First-principles data

CsBC2F8 [P21/m], (010) surface, 3.8 Å film
functional: r2SCAN
calculated smallest direct gap: 6.864 eV

intermetallic Co2Al5 [P63/mmc]
functional: optB86b-vdW
DOS near EF (about ±0.4 eV): 0.281 states/eV per atom

monoclinic lanthanum vanadate, O-site S (site 2 of 4), 1 in 16
functional: OFR2
remark: doubtful: it includes the strain energy of another functional's geometry
energy of substitution: 3.26 eV

CdPb2Se2Te [P-3m1], neutral H interstitial, 24-atom cell, from the pure elements
functional: SCAN
remark: doubtful: it includes the strain energy of another functional's geometry
E_f: 1.35 eV

1T-niobium diselenide, Nb-site Re, 1 in 9
functional: optB86b-vdW
DOS near EF (about ±0.4 eV): 0.404 states/eV per atom

intermetallic Rh3Cu [I4/mmm], (100) face, 7.5 Å film
functional: r2SCAN
DOS near EF (about ±0.2 eV): 1.706 states/eV per atom

AlLuH5F [I4mm]
functional: WC
calculated bandgap energy: 2.54 eV

rocksalt indium arsenide, (110) face, 4.0 Å film
functional: v2-sregTM
vacuum work function: 4.66 eV
experimental value: InAs (F-43m): work function 4.9 eV (single crystal, (110) face, n-type)

tantalum diselenide, Ta-site Nb in a sheet, 1 in 12
functional: MACE-MPA-0 (machine-learned potential)
energy of substitution: -0.24 eV

MoRu5 [Amm2], W substituting for Mo, 1 in 6
functional: HSE12s
DOS near EF (about ±0.4 eV): 0.673 states/eV per atom

ScPtGa [Pnma], Zr substituting for Sc, 1 in 8
functional: r2SCAN
remark: doubtful: the k-mesh, or the interpolation on it, may be too coarse
lattice parameter a: 6.402 Å

tetragonal platinum(II) sulfide, neutral Pt-site vacancy, under +1.5% of biaxial strain in the (001) plane, 32-atom cell, Pt-rich
functional: PET-OMAD-S (machine-learned potential)
E_f: 1.67 eV

Ti6CO2 [Pnnm], neutral C vacancy, 36-atom cell, from the pure elements
functional: SevenNet-0 (machine-learned potential)
E_f: 2.29 eV

intermetallic Na6MgSn2 [C2/m], (001) face, 9.2 Å film
functional: HSE06
remark: doubtful: it includes the strain energy of another functional's geometry
surface energy: 0.24 J/m²

Li2BaSiSSe3 [Cm], Sb substituting for Se (site 1 of 2), 1 in 12
functional: SOGGA
energy of substitution: 2.91 eV

intermetallic V6IrAl [Pm-3], Ir-site Ru, 1 in 4
functional: HSE06
energy of substitution: 1.02 eV

Zr3CAs [Cmcm], (110) face, 13.3 Å film
functional: HISS
remark: doubtful: it includes the strain energy of another functional's geometry
surface energy: 2.41 J/m²

rocksalt indium monotelluride, neutral Te-site vacancy, 32-atom cell
functional: LDA
DOS near EF (about ±0.4 eV): 0.407 states/eV per atom

MoNi7 [Fm-3m], Ta substituting for Mo, 1 in 4
functional: PBEsol
DOS near EF (about ±0.4 eV): 1.298 states/eV per atom
near-EF spin polarization: -21.74 %
total spin moment per cell: 5.942 μ_B
maximum site-projected spin moment: 0.714 μ_B

K2O [P42/mnm]
functional: r2SCAN
average volume per atom: 25.7 Å^3/atom
experimental value: K2O (Fm-3m): volume 22.22 Å³/atom (diffraction)

hafnium zinc indium nitride Hf4ZnInN2 [P-6m2]
functional: TASK
DOS near EF (about ±0.4 eV): 0.279 states/eV per atom

intermetallic PdCuZnAl [P4mm], (110) face, 6.4 Å film
functional: HSE06
vacuum work function: 4.61 eV

Bi2Ge3O9 [P63/m], Ge-site Ga, 1 in 6
functional: r2SCANh
remark: doubtful
total spin moment per cell: 0.499 μ_B
maximum site-projected spin moment: 0.059 μ_B

Sc5Se4S [Immm], neutral Se vacancy (site 2 of 2), 30-atom cell
functional: PBEsol
DOS near EF (about ±0.4 eV): 0.592 states/eV per atom